Relaxed structures from a DFT study of interstitial Ru in Sb2Se3 (Pnma)

They can include metastable forms and reference structures, such as a clean host or a free molecule. Learned potentials proposed many of the starting structures, and made any amorphous part.

A periodic cell (RuSb24Se36, charge +2), relaxed in r2SCAN+rVV10 with forces of up to 0.14 eV/Å left:
61
Lattice="0 0 -11.609 0 -11.9659 0 -12.0115 0 0" pbc="T T T"
Sb -4.336 -4.991 -11.223
Sb -4.438 -9.044 -11.088
Sb -4.466 -0.944 -11.103
Se -10.37 -9.25 -10.927
Se -10.421 -5 -10.93
Se -10.36 -0.746 -10.92
Ru -8.501 -10.985 -10.369
Se -6.774 -5.013 -10.226
Se -6.883 -9.069 -9.957
Se -6.893 -0.93 -9.956
Sb -11.868 -10.979 -9.52
Sb -11.495 -7.034 -9.544
Sb -11.51 -2.969 -9.514
Se -3.614 -7.035 -9.413
Se -3.628 -2.963 -9.419
Se -3.502 -10.986 -9.321
Se -9.596 -10.966 -8.058
Se -9.386 -6.991 -7.985
Se -9.379 -2.96 -7.988
Sb -5.682 -10.951 -7.762
Sb -5.707 -6.939 -7.698
Sb -5.709 -3.008 -7.686
Se -0.549 -4.965 -7.425
Se -0.614 -1.011 -7.251
Se -0.607 -8.924 -7.248
Se -4.473 -8.9 -6.413
Se -4.417 -4.963 -6.449
Se -4.476 -1.026 -6.412
Sb -10.235 -4.966 -6.235
Sb -10.253 -1.055 -6.15
Sb -10.25 -8.884 -6.139
Sb -1.707 -10.93 -5.394
Se -7.505 -11.033 -5.276
Sb -1.728 -6.914 -5.329
Sb -1.738 -2.979 -5.32
Se -7.525 -6.972 -5.177
Se -7.532 -3.093 -5.17
Se -11.38 -10.954 -4.289
Se -11.33 -6.937 -4.33
Se -11.339 -2.995 -4.323
Sb -6.29 -9.005 -3.969
Sb -6.29 -1.054 -3.96
Sb -6.333 -5.023 -3.734
Se -2.489 -8.908 -3.577
Se -2.5 -1 -3.575
Se -2.465 -4.959 -3.489
Se -8.626 -8.945 -2.506
Se -8.631 -1.083 -2.498
Se -8.572 -5.016 -2.265
Sb -0.367 -8.937 -1.984
Sb -0.372 -0.923 -1.986
Sb -0.336 -4.927 -1.826
Se -5.365 -10.992 -1.696
Se -5.43 -7.051 -1.503
Se -5.437 -2.973 -1.495
Sb -7.848 -10.997 -1.141
Se -1.598 -10.905 -0.661
Se -1.488 -6.956 -0.533
Se -1.489 -2.895 -0.535
Sb -7.796 -6.986 -0.444
Sb -7.814 -3.064 -0.445

A periodic cell (RuSb24Se36, charge +4, atomic moments summing to 1.6 μB), relaxed in r2SCAN+rVV10:
61
Lattice="0 0 -11.609 0 -11.9659 0 -12.0115 0 0" pbc="T T T"
Sb -4.303 -4.944 -11.2
Sb -4.416 -8.996 -11.065
Sb -4.422 -0.895 -11.077
Se -10.332 -9.239 -10.917
Se -10.413 -5.036 -10.931
Se -10.289 -0.772 -10.935
Ru -8.486 -10.967 -10.354
Se -6.747 -4.967 -10.213
Se -6.879 -9.084 -9.924
Se -6.85 -0.83 -9.884
Sb -11.787 -11.002 -9.49
Sb -11.514 -7.019 -9.503
Sb -11.488 -3.03 -9.486
Se -3.611 -7.008 -9.385
Se -3.613 -2.913 -9.393
Se -3.469 -10.935 -9.303
Se -9.546 -10.997 -8.044
Se -9.36 -7.036 -8
Se -9.342 -3 -7.998
Sb -5.63 -10.914 -7.677
Sb -5.704 -6.908 -7.657
Sb -5.699 -2.969 -7.655
Se -0.506 -4.999 -7.516
Se -0.6 -8.973 -7.285
Se -0.588 -1.056 -7.277
Se -4.442 -8.841 -6.363
Se -4.414 -4.93 -6.433
Se -4.437 -0.993 -6.382
Sb -10.195 -5.024 -6.277
Sb -10.259 -8.92 -6.138
Sb -10.245 -1.125 -6.128
Sb -1.673 -10.997 -5.406
Se -7.482 -10.976 -5.257
Sb -1.714 -6.982 -5.289
Sb -1.706 -3.039 -5.281
Se -7.52 -6.901 -5.14
Se -7.52 -3.051 -5.147
Se -11.344 -11.002 -4.302
Se -11.296 -6.97 -4.344
Se -11.296 -3.051 -4.328
Sb -6.272 -8.947 -3.938
Sb -6.265 -1.011 -3.947
Sb -6.277 -4.971 -3.744
Se -2.46 -8.96 -3.577
Se -2.464 -1.052 -3.571
Se -2.432 -5.012 -3.475
Se -8.632 -8.891 -2.499
Se -8.618 -1.061 -2.498
Se -8.534 -4.963 -2.235
Sb -0.341 -9 -1.978
Sb -0.34 -0.985 -1.974
Sb -0.293 -4.993 -1.79
Se -5.35 -10.951 -1.69
Se -5.397 -7.011 -1.487
Se -5.384 -2.915 -1.471
Sb -7.836 -10.958 -1.179
Se -1.577 -10.968 -0.652
Se -1.472 -7.022 -0.531
Sb -7.766 -3.027 -0.452
Se -1.473 -2.952 -0.54
Sb -7.767 -6.915 -0.442

A periodic cell (RuSb24Se36), relaxed in r2SCAN+rVV10 with forces of up to 0.13 eV/Å left:
61
Lattice="0 0 -11.609 0 -11.9659 0 -12.0115 0 0" pbc="T T T"
Sb -4.244 -8.954 -11.146
Se -10.267 -8.608 -11.101
Sb -4.201 -4.958 -11.13
Sb -4.22 -0.953 -11.143
Se -10.619 -1.106 -11.026
Se -10.49 -5.012 -10.937
Ru -9.985 -10.807 -10.356
Se -6.578 -4.965 -10.05
Se -6.588 -1.002 -10.066
Se -6.592 -8.909 -10.033
Sb -0.423 -11.323 -9.905
Sb -11.81 -6.976 -9.728
Sb -11.782 -3.093 -9.641
Se -3.557 -10.937 -9.295
Se -3.403 -6.948 -9.31
Se -3.411 -2.96 -9.306
Se -9.202 -11.026 -8.145
Se -9.56 -6.989 -8.085
Se -9.521 -3.026 -8.091
Sb -5.583 -6.941 -7.768
Sb -5.586 -2.963 -7.759
Sb -5.746 -10.922 -7.716
Se -0.621 -9.065 -7.387
Se -0.571 -0.992 -7.295
Se -0.621 -4.976 -7.234
Sb -10.241 -9.02 -6.404
Se -4.47 -8.949 -6.385
Se -4.444 -4.931 -6.35
Sb -10.169 -1.023 -6.366
Se -4.497 -0.933 -6.362
Sb -10.219 -5.025 -6.267
Sb -1.722 -10.958 -5.416
Sb -1.708 -6.955 -5.41
Sb -1.709 -3.014 -5.361
Se -7.554 -10.997 -5.108
Se -7.53 -7.025 -5.13
Se -7.562 -3.006 -5.122
Se -11.391 -10.965 -4.271
Se -11.337 -7.019 -4.333
Se -11.347 -2.975 -4.275
Sb -6.332 -9.009 -3.759
Sb -6.38 -5.023 -3.783
Sb -6.372 -1.023 -3.785
Se -2.492 -8.948 -3.598
Se -2.445 -5.008 -3.571
Se -2.526 -1.008 -3.568
Se -8.488 -8.972 -2.191
Sb -0.284 -8.915 -2.175
Se -8.555 -4.975 -2.206
Sb -0.307 -1.004 -2.168
Se -8.544 -0.985 -2.146
Sb -0.265 -4.972 -1.989
Se -5.267 -6.955 -1.499
Se -5.333 -10.946 -1.412
Se -5.337 -2.986 -1.444
Se -1.534 -10.906 -0.8
Se -1.495 -6.959 -0.658
Se -1.476 -2.99 -0.648
Sb -7.675 -7 -0.427
Sb -7.716 -3.041 -0.383
Sb -7.796 -11.024 -0.331

A periodic cell (RuSb24Se36, atomic moments summing to 1.4 μB), relaxed in r2SCAN+rVV10:
61
Lattice="0 0 -11.609 0 -11.9659 0 -12.0115 0 0" pbc="T T T"
Sb -4.268 -8.915 -11.213
Se -10.22 -1.346 -11.162
Sb -4.215 -0.909 -11.2
Sb -4.207 -4.933 -11.101
Se -10.352 -8.78 -11.036
Se -10.52 -5.033 -10.947
Ru -10.187 -11.055 -10.347
Se -6.627 -8.914 -10.099
Se -6.598 -0.978 -10.133
Se -6.591 -4.939 -10.04
Sb -11.961 -2.928 -9.916
Sb -0.585 -11.658 -9.776
Sb -11.798 -6.997 -9.714
Se -3.564 -10.893 -9.356
Se -3.423 -6.943 -9.324
Se -3.417 -2.932 -9.33
Se -9.292 -10.996 -8.167
Se -9.56 -6.99 -8.085
Se -9.612 -2.967 -8.103
Sb -5.591 -6.901 -7.765
Sb -5.596 -2.93 -7.76
Sb -5.722 -10.89 -7.643
Se -0.661 -9.058 -7.305
Se -0.667 -4.983 -7.216
Se -0.628 -0.975 -7.125
Sb -10.278 -8.957 -6.351
Se -4.438 -8.916 -6.385
Se -4.437 -4.902 -6.38
Sb -10.173 -1.039 -6.35
Se -4.421 -0.9 -6.403
Sb -10.244 -4.953 -6.327
Sb -1.689 -6.994 -5.401
Sb -1.721 -10.969 -5.335
Sb -1.719 -3.075 -5.303
Se -7.528 -7.001 -5.159
Se -7.507 -2.959 -5.151
Se -7.513 -10.968 -5.142
Se -11.308 -7.028 -4.341
Se -11.326 -2.996 -4.266
Se -11.377 -10.951 -4.188
Sb -6.346 -8.942 -3.756
Sb -6.386 -4.992 -3.775
Sb -6.29 -0.998 -3.8
Se -2.492 -8.937 -3.501
Se -2.419 -5.042 -3.52
Se -2.48 -1.03 -3.506
Se -8.521 -8.959 -2.192
Se -8.563 -4.957 -2.241
Se -8.459 -0.955 -2.209
Sb -0.215 -0.987 -2.2
Sb -0.282 -8.928 -2.084
Sb -0.22 -5.033 -1.952
Se -5.35 -6.922 -1.505
Se -5.251 -2.971 -1.533
Se -5.302 -10.921 -1.45
Se -1.469 -10.967 -0.729
Se -1.451 -2.999 -0.669
Se -1.504 -6.953 -0.6
Sb -7.755 -6.969 -0.427
Sb -7.644 -2.971 -0.444
Sb -7.758 -10.969 -0.319

A periodic cell (RuSb24Se36, charge -2), relaxed in r2SCAN+rVV10:
61
Lattice="0 0 -11.609 0 -11.9659 0 -12.0115 0 0" pbc="T T T"
Sb -3.927 -1.057 -11.544
Sb -4.026 -9.028 -11.395
Ru -5.584 -11.115 -11.199
Se -10.507 -5.017 -10.982
Sb -4.229 -5.019 -11.034
Se -10.589 -8.963 -10.94
Se -10.621 -1.078 -10.949
Se -6.737 -9.026 -10.035
Se -6.634 -4.994 -10.043
Se -6.892 -0.896 -9.769
Sb -11.786 -10.995 -9.597
Sb -11.767 -6.963 -9.612
Sb -11.808 -3.076 -9.643
Se -3.534 -10.976 -9.426
Se -3.544 -2.845 -9.433
Se -3.474 -7 -9.329
Se -9.566 -10.967 -8.082
Se -9.545 -6.993 -8.104
Se -9.591 -3.008 -8.123
Sb -5.717 -2.843 -7.822
Sb -5.652 -10.945 -7.744
Sb -5.615 -6.966 -7.681
Se -0.659 -8.974 -7.308
Se -0.651 -4.974 -7.291
Se -0.661 -0.994 -7.309
Se -4.474 -4.915 -6.445
Se -4.469 -0.951 -6.374
Sb -10.273 -8.987 -6.283
Se -4.419 -8.909 -6.329
Sb -10.226 -5.011 -6.268
Sb -10.261 -1.03 -6.305
Sb -1.746 -6.938 -5.36
Sb -1.718 -3.011 -5.372
Sb -1.726 -10.939 -5.326
Se -7.654 -3.031 -5.259
Se -7.628 -6.931 -5.2
Se -7.524 -10.982 -5.128
Se -11.336 -6.984 -4.372
Se -11.338 -10.966 -4.326
Se -11.33 -2.992 -4.348
Sb -6.491 -4.966 -3.945
Sb -6.324 -9.052 -3.659
Sb -6.361 -0.957 -3.685
Se -2.429 -1.018 -3.567
Se -2.425 -8.917 -3.543
Se -2.441 -4.976 -3.544
Se -8.497 -9.051 -2.109
Se -8.508 -4.941 -2.146
Se -8.528 -0.992 -2.148
Se -5.03 -10.969 -2.03
Sb -0.254 -8.891 -1.952
Sb -0.199 -4.99 -2.018
Sb -0.254 -0.994 -1.987
Se -5.353 -7.045 -1.405
Se -5.332 -2.946 -1.405
Se -1.471 -10.907 -0.661
Se -1.51 -6.894 -0.665
Se -1.475 -3.026 -0.729
Sb -7.707 -7.106 -0.283
Sb -7.716 -2.979 -0.326
Sb -8.08 -11.038 -0.19

A periodic cell (RuSb24Se36, charge -1, atomic moments summing to 0.8 μB), relaxed in r2SCAN+rVV10 with forces of up to 0.13 eV/Å left:
61
Lattice="0 0 -11.609 0 -11.9659 0 -12.0115 0 0" pbc="T T T"
Ru -5.668 -11.204 -11.266
Sb -4.203 -8.919 -11.166
Se -10.474 -5.036 -10.963
Sb -4.201 -4.988 -11.036
Se -10.521 -8.981 -10.926
Se -10.592 -1.09 -10.935
Se -6.625 -8.973 -10.096
Se -6.63 -4.997 -10.068
Se -6.938 -0.942 -9.836
Sb -11.751 -10.998 -9.612
Sb -11.727 -6.982 -9.612
Sb -11.77 -3.086 -9.617
Se -3.653 -11.009 -9.465
Se -3.543 -2.808 -9.474
Se -3.385 -6.847 -9.229
Se -9.55 -10.976 -8.068
Se -9.518 -7 -8.072
Se -9.566 -3.028 -8.082
Sb -5.719 -2.796 -7.905
Sb -5.689 -10.908 -7.673
Sb -5.578 -6.906 -7.641
Se -0.657 -8.981 -7.287
Se -0.643 -4.99 -7.253
Se -0.659 -1.013 -7.296
Se -4.395 -8.931 -6.364
Se -4.488 -4.867 -6.394
Se -4.486 -0.931 -6.389
Sb -10.271 -9 -6.276
Sb -10.27 -1.041 -6.283
Sb -10.229 -5.035 -6.241
Sb -1.707 -3.022 -5.353
Sb -1.725 -10.947 -5.315
Sb -1.736 -6.945 -5.347
Se -7.563 -6.936 -5.214
Se -7.646 -3.006 -5.215
Se -7.535 -10.986 -5.132
Se -11.342 -10.981 -4.307
Se -11.338 -7.002 -4.339
Se -11.331 -2.999 -4.306
Sb -6.433 -4.973 -3.941
Sb -6.393 -0.994 -3.761
Sb -6.303 -9.052 -3.679
Se -2.44 -1.025 -3.555
Se -2.439 -8.939 -3.521
Se -2.439 -4.993 -3.523
Se -8.517 -9.019 -2.2
Se -8.52 -4.955 -2.186
Se -8.559 -1.023 -2.184
Se -5.038 -10.994 -2.011
Sb -0.206 -5.023 -2.005
Sb -0.269 -0.992 -1.985
Sb -0.272 -8.922 -1.941
Se -5.35 -7.001 -1.482
Se -5.361 -2.978 -1.411
Se -1.444 -3.047 -0.698
Se -1.472 -10.914 -0.622
Se -1.494 -6.936 -0.618
Sb -8.157 -11.044 -0.358
Sb -7.733 -6.982 -0.44
Sb -7.714 -2.967 -0.248
Sb -3.942 -1.085 -0.059

A periodic cell (RuSb24Se36, charge +1, atomic moments summing to 0.6 μB), relaxed in r2SCAN+rVV10 with forces of up to 0.14 eV/Å left:
61
Lattice="0 0 -11.609 0 -11.9659 0 -12.0115 0 0" pbc="T T T"
Sb -4.335 -4.985 -11.222
Sb -4.419 -9.016 -11.097
Sb -4.462 -0.927 -11.111
Se -10.362 -9.256 -10.913
Se -10.423 -5.007 -10.936
Se -10.351 -0.762 -10.921
Ru -8.493 -10.982 -10.361
Se -6.774 -5.019 -10.222
Se -6.871 -9.072 -9.96
Se -6.887 -0.928 -9.957
Sb -11.516 -7.025 -9.552
Sb -11.865 -10.986 -9.527
Sb -11.516 -2.957 -9.543
Se -3.595 -7.022 -9.413
Se -3.628 -2.96 -9.419
Se -3.512 -10.968 -9.323
Se -9.584 -10.97 -8.051
Se -9.398 -6.983 -7.991
Se -9.397 -2.955 -7.987
Sb -5.692 -10.938 -7.753
Sb -5.708 -6.963 -7.698
Sb -5.704 -3.011 -7.678
Se -0.563 -4.968 -7.405
Se -0.617 -8.928 -7.258
Se -0.622 -1.014 -7.244
Se -4.46 -8.923 -6.408
Se -4.422 -4.967 -6.443
Se -4.47 -1.042 -6.406
Sb -10.241 -8.9 -6.169
Sb -10.247 -4.963 -6.224
Sb -10.263 -1.049 -6.144
Sb -1.709 -10.934 -5.385
Se -7.508 -11.018 -5.28
Sb -1.727 -6.907 -5.331
Sb -1.767 -2.986 -5.317
Se -7.515 -6.971 -5.195
Se -7.535 -3.096 -5.175
Se -11.382 -10.945 -4.267
Se -11.333 -6.943 -4.323
Se -11.357 -2.995 -4.306
Sb -6.299 -9.007 -3.98
Sb -6.295 -1.066 -3.976
Sb -6.316 -5.024 -3.755
Se -2.481 -8.91 -3.568
Se -2.506 -0.997 -3.567
Se -2.471 -4.957 -3.483
Se -8.632 -8.929 -2.511
Se -8.624 -1.1 -2.497
Se -8.553 -5.019 -2.27
Sb -0.348 -8.938 -1.991
Sb -0.364 -0.926 -1.984
Sb -0.322 -4.928 -1.83
Se -5.353 -10.988 -1.688
Se -5.439 -7.043 -1.504
Se -5.436 -2.962 -1.49
Sb -7.851 -10.996 -1.137
Se -1.585 -10.907 -0.648
Se -1.494 -6.952 -0.545
Sb -7.819 -3.066 -0.454
Se -1.486 -2.899 -0.534
Sb -7.802 -6.998 -0.429

A periodic cell (RuSb24Se36, charge +3, atomic moments summing to 0.9 μB), relaxed in r2SCAN+rVV10 with forces of up to 0.13 eV/Å left:
61
Lattice="0 0 -11.609 0 -11.9659 0 -12.0115 0 0" pbc="T T T"
Sb -4.327 -4.989 -11.213
Sb -4.43 -9.042 -11.111
Sb -4.453 -0.947 -11.123
Se -10.358 -9.236 -10.918
Se -10.438 -5.003 -10.93
Se -10.359 -0.758 -10.923
Ru -8.515 -10.985 -10.389
Se -6.774 -5.011 -10.231
Se -6.886 -9.096 -9.949
Se -6.885 -0.882 -9.927
Sb -11.858 -10.978 -9.489
Sb -11.519 -7.006 -9.512
Sb -11.527 -2.997 -9.489
Se -3.626 -7.042 -9.411
Se -3.639 -2.954 -9.415
Se -3.512 -10.981 -9.333
Se -9.587 -10.968 -8.056
Se -9.381 -6.994 -7.993
Se -9.382 -2.963 -7.993
Sb -5.665 -10.956 -7.722
Sb -5.712 -6.936 -7.686
Sb -5.715 -3.021 -7.678
Se -0.537 -4.973 -7.468
Se -0.61 -8.925 -7.263
Se -0.612 -1.018 -7.268
Se -4.467 -8.891 -6.4
Se -4.424 -4.966 -6.439
Se -4.472 -1.034 -6.407
Sb -10.224 -4.974 -6.249
Sb -10.259 -8.878 -6.137
Sb -10.26 -1.061 -6.146
Sb -1.708 -10.937 -5.4
Se -7.504 -11.018 -5.269
Sb -1.734 -6.924 -5.317
Sb -1.741 -2.977 -5.303
Se -7.531 -6.952 -5.162
Se -7.539 -3.097 -5.16
Se -11.378 -10.954 -4.3
Se -11.329 -6.932 -4.342
Se -11.336 -3.009 -4.335
Sb -6.284 -8.989 -3.963
Sb -6.289 -1.053 -3.961
Sb -6.314 -5.018 -3.74
Se -2.486 -8.917 -3.583
Se -2.507 -0.999 -3.576
Se -2.462 -4.964 -3.489
Se -8.637 -8.931 -2.512
Se -8.643 -1.094 -2.507
Se -8.572 -5.011 -2.249
Sb -0.364 -8.941 -1.992
Sb -0.371 -0.932 -1.997
Sb -0.337 -4.929 -1.813
Se -5.366 -10.991 -1.699
Se -5.427 -7.045 -1.502
Se -5.43 -2.966 -1.49
Sb -7.852 -10.998 -1.182
Se -1.576 -10.912 -0.658
Sb -7.792 -6.977 -0.453
Se -1.487 -6.966 -0.536
Sb -7.808 -3.069 -0.457
Se -1.492 -2.889 -0.54

A periodic cell (RuSb24Se36), relaxed in r2SCAN+rVV10:
61
Lattice="0 0 -11.609 0 -11.9659 0 -12.0115 0 0" pbc="T T T"
Sb -4.184 -0.948 -11.125
Se -10.6 -9.135 -11.043
Sb -4.225 -8.816 -10.974
Se -10.584 -5.182 -11.026
Sb -4.245 -4.849 -11.003
Se -10.462 -1.175 -11.011
Se -6.623 -0.872 -10.23
Se -6.627 -8.937 -9.945
Se -6.628 -4.886 -9.898
Sb -11.718 -3.139 -9.68
Sb -11.704 -11.177 -9.647
Sb -11.829 -7.111 -9.628
Se -3.442 -10.955 -9.282
Se -3.465 -2.819 -9.267
Se -3.418 -6.974 -9.137
Se -9.508 -11.088 -8.08
Se -9.634 -7.138 -8.131
Se -9.57 -3.158 -8.095
Sb -5.718 -10.961 -7.828
Sb -5.719 -6.913 -7.75
Sb -5.72 -2.89 -7.736
Se -0.755 -5.118 -7.375
Se -0.671 -9.113 -7.328
Se -0.647 -1.146 -7.343
Se -4.462 -9.114 -6.351
Se -4.515 -4.85 -6.43
Se -4.408 -0.939 -6.405
Sb -10.308 -9.141 -6.265
Sb -10.36 -5.169 -6.315
Sb -10.295 -1.154 -6.279
Sb -1.834 -7.12 -5.458
Se -7.727 -6.683 -5.482
Sb -1.747 -11.12 -5.369
Sb -1.777 -3.127 -5.364
Se -7.598 -2.854 -5.252
Se -7.235 -10.808 -5.158
Se -11.492 -7.152 -4.368
Se -11.348 -11.11 -4.328
Se -11.392 -3.135 -4.326
Ru -5.047 -9.96 -4.117
Sb -6.507 -4.836 -4.011
Sb -6.009 -0.8 -4.049
Se -2.652 -9.19 -3.61
Se -2.574 -5.115 -3.601
Se -2.474 -1.125 -3.553
Sb -6.388 -8.035 -3.491
Se -8.373 -0.914 -2.333
Se -8.572 -8.753 -2.206
Se -8.55 -4.943 -2.185
Sb -0.392 -5.108 -2.057
Sb -0.271 -1.112 -2.019
Sb -0.376 -9.082 -1.787
Se -5.243 -10.721 -1.641
Se -5.239 -3.03 -1.38
Se -5.323 -6.821 -1.111
Se -1.672 -7.063 -0.669
Se -1.533 -3.082 -0.691
Se -1.553 -11.122 -0.611
Sb -7.67 -10.899 -0.643
Sb -7.688 -2.829 -0.503
Sb -7.787 -6.82 -0.232

A periodic cell (RuSb24Se36), relaxed in r2SCAN+rVV10 with forces of up to 0.14 eV/Å left:
61
Lattice="0 0 -11.609 0 -11.9659 0 -12.0115 0 0" pbc="T T T"
Sb -4.068 -8.898 -11.201
Sb -4.25 -0.926 -11.073
Se -10.544 -8.991 -11.045
Se -10.472 -5.021 -11.027
Sb -4.15 -5.015 -11.026
Se -10.449 -1.031 -10.999
Se -7.159 -8.98 -10.081
Se -6.565 -4.98 -10.089
Se -6.654 -1.019 -10.08
Sb -11.749 -6.991 -9.703
Sb -11.662 -3.015 -9.678
Sb -11.668 -11.006 -9.648
Se -3.521 -10.906 -9.294
Se -3.284 -7.119 -9.311
Se -3.406 -2.994 -9.322
Ru -5.17 -8.654 -8.781
Se -9.488 -10.97 -8.085
Se -9.596 -6.981 -8.103
Se -9.486 -3.01 -8.099
Sb -6.393 -6.605 -7.776
Sb -5.603 -2.985 -7.75
Sb -5.661 -11.019 -7.388
Se -0.616 -8.969 -7.329
Se -0.623 -4.985 -7.325
Se -0.606 -0.98 -7.342
Se -4.513 -5.087 -6.565
Se -4.311 -9.002 -6.45
Sb -10.247 -8.991 -6.265
Sb -10.248 -4.971 -6.279
Se -4.328 -1.138 -6.343
Sb -10.241 -1.014 -6.286
Sb -1.708 -10.907 -5.42
Sb -1.723 -6.933 -5.404
Sb -1.735 -2.942 -5.384
Se -7.464 -3.072 -5.221
Se -7.443 -10.999 -5.08
Se -7.482 -7.141 -5.101
Se -11.319 -10.957 -4.352
Se -11.352 -6.975 -4.35
Se -11.337 -2.963 -4.38
Sb -6.287 -5.043 -3.891
Sb -6.281 -1.123 -3.713
Sb -6.29 -9.031 -3.587
Se -2.5 -8.961 -3.6
Se -2.467 -4.939 -3.602
Se -2.452 -0.975 -3.576
Se -8.503 -5.003 -2.355
Se -8.516 -1.063 -2.314
Se -8.525 -9.024 -2.201
Sb -0.333 -8.936 -2.034
Sb -0.278 -4.909 -2.027
Sb -0.294 -0.948 -2.013
Se -5.307 -3.042 -1.524
Se -5.386 -11.007 -1.415
Se -5.378 -7.029 -1.398
Se -1.517 -10.94 -0.672
Se -1.518 -6.883 -0.742
Se -1.501 -2.934 -0.668
Sb -7.735 -2.995 -0.595
Sb -7.816 -6.999 -0.452
Sb -7.734 -11.003 -0.267

A periodic cell (RuSb24Se36, charge -1, atomic moments summing to 0.8 μB), relaxed in r2SCAN+rVV10 with forces of up to 0.11 eV/Å left:
61
Lattice="0 0 -11.609 0 -11.9659 0 -12.0115 0 0" pbc="T T T"
Sb -4.298 -8.929 -11.219
Se -10.242 -1.374 -11.212
Sb -4.225 -0.909 -11.199
Se -10.494 -5.106 -11.054
Sb -4.22 -4.949 -11.077
Se -10.344 -8.849 -11.037
Ru -10.134 -11.124 -10.348
Se -6.637 -8.912 -10.061
Se -6.614 -0.992 -10.134
Se -6.612 -4.952 -10.033
Sb -0.21 -2.684 -10.011
Sb -11.776 -6.981 -9.806
Sb -0.566 -11.642 -9.746
Se -3.593 -10.915 -9.357
Se -3.42 -6.941 -9.316
Se -3.444 -2.94 -9.316
Se -9.256 -11.002 -8.169
Se -9.546 -6.963 -8.107
Se -9.615 -2.954 -8.116
Sb -5.595 -6.909 -7.768
Sb -5.739 -10.892 -7.662
Sb -5.621 -2.929 -7.701
Se -0.648 -9.043 -7.296
Se -0.656 -4.987 -7.203
Se -0.61 -0.959 -7.088
Sb -10.264 -8.924 -6.376
Se -4.436 -8.926 -6.401
Sb -10.217 -4.916 -6.369
Se -4.431 -4.902 -6.37
Sb -10.14 -1.061 -6.352
Se -4.416 -0.9 -6.401
Sb -1.668 -6.971 -5.384
Sb -1.716 -10.945 -5.343
Sb -1.696 -3.09 -5.298
Se -7.504 -7.003 -5.154
Se -7.506 -10.968 -5.125
Se -7.464 -2.963 -5.126
Se -11.298 -7.031 -4.303
Se -11.303 -2.982 -4.26
Se -11.381 -10.929 -4.168
Sb -6.332 -5.015 -3.754
Sb -6.268 -0.982 -3.774
Sb -6.348 -8.942 -3.723
Se -2.497 -8.927 -3.485
Se -2.396 -5.039 -3.509
Se -2.477 -1.023 -3.525
Se -8.539 -4.966 -2.255
Se -8.533 -8.973 -2.194
Se -8.447 -0.967 -2.205
Sb -0.217 -0.953 -2.213
Sb -0.281 -8.938 -2.085
Sb -0.155 -5.066 -1.895
Se -5.261 -10.927 -1.45
Se -5.365 -6.937 -1.497
Se -5.26 -2.982 -1.534
Se -1.482 -10.98 -0.72
Se -1.51 -2.968 -0.729
Se -1.525 -6.951 -0.591
Sb -7.814 -6.974 -0.425
Sb -7.655 -2.99 -0.445
Sb -7.772 -11.005 -0.278

A periodic cell (RuSb24Se36, charge -1, atomic moments summing to 0.9 μB), relaxed in r2SCAN+rVV10 with forces of up to 0.15 eV/Å left:
61
Lattice="0 0 -11.609 0 -11.9659 0 -12.0115 0 0" pbc="T T T"
Sb -4.312 -9.044 -11.096
Sb -4.296 -4.989 -11.113
Sb -4.349 -1.047 -11.141
Se -10.594 -8.963 -10.961
Se -10.581 -4.994 -10.963
Se -10.529 -0.994 -11.013
Se -6.698 -9.103 -10.029
Se -6.678 -4.95 -10.024
Se -6.686 -1.02 -9.97
Sb -11.714 -10.983 -9.605
Sb -11.883 -6.968 -9.641
Sb -11.711 -2.954 -9.628
Se -3.49 -10.988 -9.276
Se -3.531 -7.022 -9.339
Se -3.506 -3.03 -9.291
Se -9.656 -6.949 -8.17
Se -9.516 -10.953 -8.1
Se -9.52 -2.941 -8.097
Sb -5.726 -11.036 -7.862
Sb -5.855 -6.978 -7.876
Sb -5.758 -2.949 -7.863
Se -0.719 -8.955 -7.338
Se -0.673 -4.921 -7.334
Se -0.643 -0.953 -7.287
Se -4.521 -8.915 -6.483
Se -4.501 -5.059 -6.534
Se -4.534 -1.025 -6.414
Sb -10.238 -8.881 -6.29
Sb -10.245 -4.982 -6.298
Sb -10.253 -0.955 -6.266
Se -7.799 -7.127 -5.695
Sb -1.749 -10.883 -5.389
Sb -1.704 -6.92 -5.443
Sb -1.755 -2.92 -5.36
Se -7.587 -3.148 -5.152
Se -7.57 -10.961 -5.114
Se -11.328 -6.947 -4.384
Se -11.389 -10.934 -4.314
Se -11.368 -2.958 -4.344
Sb -5.7 -9.241 -4.104
Sb -5.721 -4.834 -4.112
Sb -6.424 -1.078 -3.979
Se -2.436 -8.885 -3.591
Se -2.438 -4.966 -3.582
Se -2.546 -0.954 -3.571
Ru -6.928 -7.008 -3.484
Se -8.543 -8.803 -2.289
Se -8.486 -5.206 -2.266
Se -8.583 -1.065 -2.306
Sb -0.284 -8.91 -1.965
Sb -0.308 -4.903 -1.953
Sb -0.382 -0.919 -2.013
Se -5.396 -11.054 -1.435
Se -5.369 -2.962 -1.367
Se -5.454 -7.023 -1.337
Se -1.573 -10.882 -0.668
Se -1.569 -6.904 -0.684
Sb -7.83 -10.937 -0.62
Se -1.576 -2.928 -0.646
Sb -7.817 -3.104 -0.54
Sb -7.906 -7.048 -0.344
